Simulation summary

According to r2SCAN, LaHf2Ir2 in I4/mmm has a density of states within about 0.4 eV of the Fermi energy of 0.774 states/eV per atom.
According to HSE06, the Cu_Ga^{0} defect in ZrCuGa in Imm2, No. 44 (24-atom cell, from the pure elements) (remark: doubtful: it includes the strain energy of another functional's geometry) has a formation enthalpy of 1.58 eV.
According to r2SCAN, the (311) L12 TiPd3 surface (7.0 Å film) has a surface energy γ of 2.03 J m⁻².
According to SevenNet-0 (machine-learned potential), MgYAuAg in F-43m, No. 216 (remark: without LO-TO splitting) has a maximum zone-center phonon frequency (no LO-TO splitting) of 191 cm⁻¹.
According to r2SCAN+D3(BJ), the V_Se^{0} defect (site 4 of 4) in TaPt3S4Se4 in P3m1, No. 156 (36-atom cell) has an average outward displacement of the defect's nearest neighbors of -0.020 angstrom and a maximum host-atom displacement of 0.126 angstrom.
According to r2SCAN, the (11-20) ordered Hf1.5Zr0.5BiAs surface in P3m1, No. 156 (9.8 Å film) has a surface energy γ of 1.38 J m⁻².
At the HSE06 level, the Al_In defect in In2GaAsSb2 in I-4m2, No. 119 (1 in 10) shows an energy of substitution of -0.29 eV.
At the r2SCAN level, the Sr_K defect (10-fold site) in K5PdO2Br in P4/mmm, No. 123 (1 in 20) (remark: doubtful) shows a total magnetic moment per cell of 0.489 Bohr magnetons and a highest spin magnetic moment among all atomic sites of 0.012 Bohr magnetons.
According to HSEsol, the (100) Sr5N2Se2 surface in C2/m, No. 12 (11.5 Å film) has a computed band gap Eg of 1.59 eV.
As measured, La2MoO6 (I41/acd) has an optical gap of 3.65 eV (at an unstated temperature, by reflection spectroscopy, on a powder). According to PBEsol, the Na_Mo defect in La2MoO6 in I41/acd, No. 142 (1 in 4) (remark: doubtful: the cell isn't fully relaxed) has a computed largest energy gap near the Fermi level of 1.255 eV and a computed ε(lowest unoccupied) − ε(highest occupied) of 0.000 eV.
At the r2SCAN+D4 level, CaPS3 in R-3 shows a computed smallest direct gap of 3.158 eV.
According to LDA, the Zn_Cu^{0} defect (site 3 of 3) in AgCu3Zn4 in P4/mmm, No. 123 (32-atom cell) has a density of states within about 0.4 eV of the Fermi energy of 0.248 states/eV per atom.
According to HISS, the (11-20) SnZrBr6 surface in R-3, No. 148 (13.6 Å film) (remark: doubtful: the cells may differ in a second way, such as a distortion that only some of them made, so their differences needn't come from the stated change) has a conduction band minimum below the vacuum level of 4.10 eV.
According to r2SCAN, Fe2SnPb3 in Fmm2, No. 42 has an avg. distance from Pb to its 15 NNs of 3.368 angstrom.
At the MS-B86bl level, the O_i^{0} defect in Hf3Ta2NbC6 in P-1, No. 2 (24-atom cell, from the pure elements) (remark: doubtful: it includes the strain energy of another functional's geometry) shows a formation enthalpy of 2.14 eV.
At the LDA level, Mg substituting for Li (site 3 of 3) in Li3TaO4 in P2/c (1 in 12) (remark: doubtful) shows a total magnetic moment per cell of 0.435 Bohr magnetons and a highest spin magnetic moment among all atomic sites of 0.083 Bohr magnetons.
According to PBEsol, the H_i^{0} defect in Nb3Pd in Pm-3n, No. 223 (32-atom cell) has a density of states within about 0.4 eV of the Fermi energy of 1.067 states/eV per atom.
Experimentally, MnFe2Ge (hexagonal DO19, P63/mmc) has a saturation moment per atom of 1.255 μB (5 K, vibrating sample magnetometry). At the HSE06 level, full-Heusler MnFe2Ge shows a net magnetization of 2.03 μB/atom.
At the LDA level, the (010) ordered Rb0.5K0.5N2 surface in C2/m, No. 12 (8.9 Å film) shows a density of states within about 0.2 eV of the Fermi energy of 0.715 states/eV per atom.
According to HSE06, the (110) Ba2SrMg surface in P4/mmm, No. 123 (9.2 Å film) has an E_vac − EF of 2.53 eV.
According to MACE-MPA-0 (machine-learned potential), the S_O defect (4-fold site) in SrPuO4 in R-3m, No. 166 (1 in 16) has an energy of substitution of 4.25 eV.
According to r2SCAN+rVV10, the Pd_Ge defect in GST-124 (GeSb2Te4) in R3m, No. 160 (1 in 7) (remark: doubtful: the moment doesn't fit the electron count, so bands are partly filled on this k-mesh) has a total magnetic moment per cell of 1.749 Bohr magnetons and a highest spin magnetic moment among all atomic sites of 0.410 Bohr magnetons.
According to AM05, CrCo2Zn2 in I4/mmm, No. 139 has a density of states within about 0.4 eV of the Fermi energy of 0.749 states/eV per atom.
At the rSCAN level, In2Al5GeSb6 in P1, No. 1 (far pair) (remark: doubtful: the cells may differ in a second way, such as a distortion that only some of them made, so their differences needn't come from the stated change) shows a computed largest energy gap near the Fermi level of 1.098 eV.